First-principles data

| crystal | space group | measured | functional | result |
|---|---|---|---|---|
| tetragonal FeNi$_4$ | I4/m | Fe0.2Ni0.8 (alloy, Fm-3m): saturation moment per atom = 1.03 μB (magnetisation) | TM | net spin moment 1.1 μB per atom |
| CaAs2N4 | Cc | - | PBEsol | Debye temperature (elastic) 423.9 K |
| CdPb2S3 | Immm | - | TASK | effective mass of electrons 0.27 m₀ |
| CdMnP | P4/nmm | - | PBEsol | aggregate shear-wave velocity V$_S$ 2.800 km/s; Debye temperature (elastic) 380.7 K |